aluminum vanadium carbide (AlVC2) (R3m) was studied in r²SCAN, where its calculated electronic band gap equals 0.92 eV.

Cs2SiP2 (Ibam) (-1.5% strain applied along the [010] axis) was studied in PBEsol, where its calculated electronic band gap equals 1.23 eV.

Within revPBE+D3(BJ), magnesium cadmium zinc selenide (MgCdZn2Se4) (P3m1) is found to have a calculated electronic band gap of 1.20 eV.

Within PBE, BaAl4 (I4/mmm) is found to have a calculated electronic band gap of 0.00 eV.

MoCl6 (Im-3m) was studied in rSCAN, where its calculated electronic band gap equals 1.43 eV.

Within PBE, Pd2GeSi (P4mm) is found to have a calculated electronic band gap of 0.00 eV.

sodium bismuth sulfide (NaBiS2) (I4_1/amd) (ε_biax = -2% in the (001) plane) was studied in LAK, where its calculated electronic band gap equals 1.29 eV. Experimentally, NaBiS2 (alloy, Fm-3m) has a band gap of 1.4 eV (nanostructure, optical absorption).

Within r²SCAN, hafnium titanium nitride (HfTi5N6) (P-1) (ε_biax = +2.4% in the (100) plane) is found to have a calculated electronic band gap of 0.00 eV.

Within HSE06@PBE, sodium lithium sulfide (Na5LiS6) (Amm2) is found to have a calculated electronic band gap of 1.68 eV.

gallium aluminum nitride (GaAl2N3) (P3m1) was studied in GW (G0W0@PBE), where its calculated electronic band gap equals 4.14 eV. Experiment gives GaAl2N3 (alloy, P63mc) a band gap of 4.87 eV (film, optical transmittance and reflectance).

tetragonal rutile SnO2 (pressurized to 8 GPa) was studied in GLLB-SC, where its calculated electronic band gap equals 3.54 eV. In the lab, SnO2 (P42/mnm) shows a band gap of 3.5 eV (n-type electrode).

Ba2SrSn3O9 (P4/mmm) was studied in HSE06@PBE, where its calculated electronic band gap equals 2.78 eV.